1. magnesium germanium diphosphide (I-42d), biaxially strained by +2% in the (100) plane: DFT (r2SCAN) ΔE vs. the undeformed cell 5.536 meV atom⁻¹, average in-plane normal stress (+ tensile, − compressive) 1.970 GPa
2. ordered PbSe$_{0.75}$Te$_{0.25}$ (Pmmm): DFT-PBEsol (remark: without LO-TO splitting) highest phonon wavenumber at q = 0 (without LO–TO splitting) 130 cm^-1
3. AlNi$_4$Sb (F-43m): DFT (r2SCAN) heat of formation -0.05 eV per atom
4. wurtzite gallium monophosphide, biaxially strained by +1.2% in the (10-10) plane: DFT-PBEsol computed lowest direct band-gap energy E$_{dir}$ 1.272 eV [observed: GaP (P63mc): band gap = 2.19 eV (nanostructure, film, 10 K, photoluminescence excitation)]
5. LiGaSeS (I2$_1$2$_1$2$_1$), biaxially strained by +1.5% in the (001) plane: DFT-PBEsol lowest optical-branch frequency at the BZ center (negative for an imaginary mode) 84.25 cm^-1, mean electronic dielectric constant ε$_∞$ 5.521, zero-frequency electronic refractive index (directional average) 2.350
6. Sb2SSeTe (P21/m), +3% biaxial strain in the (010) plane: r2SCAN+D3(BJ) (remark: doubtful) d$_{max}$ from Sb to its first coordination shell 3.342 Å
7. calcium silicon nitride (I-42d): RPA@r2SCAN heat of formation -1.33 eV per atom
8. SrGa$_2$S$_2$Se$_2$ (Cccm): HSE12 incompressibility 35 GPa